First-principles data

η-Ti3N2
functional: DFT (PBEsol)
V/N: 11.2 Å^3/atom

RbHg2InSe4 in I222, no. 23
functional: vdW-DF3-opt2
V/N: 31.5 Å^3/atom

pyrochlore In2Si2O7
functional: r2SCAN meta-GGA
V/N: 9.5 Å^3/atom
experiment: In2Si2O7 (C2/m): volume 11.89 Å³/atom (300 K, diffraction)

BaPdZn2 in R-3m, no. 166, +1.2% biaxial strain in the (0001) plane
functional: r2SCAN+SOC
V/N: 24.5 Å^3/atom

RuRh4Ga5 in P4/mmm, no. 123
functional: SevenNet-0 (machine-learned potential)
V/N: 14.1 Å^3/atom

Li3AgSr4As4 in I-42m, no. 121
functional: DFT (PBEsol)
V/N: 23.0 Å^3/atom

RbTlPdF3Br in Pm
functional: DFT (PBEsol)
V/N: 22.2 Å^3/atom

Cu2ZnSnS4 in I-4, +3% uniaxial strain along [001]
functional: WC
V/N: 20.0 Å^3/atom
experiment: unstrained Cu2ZnSnS4 (I-4): volume 20.02 Å³/atom (293 K, diffraction)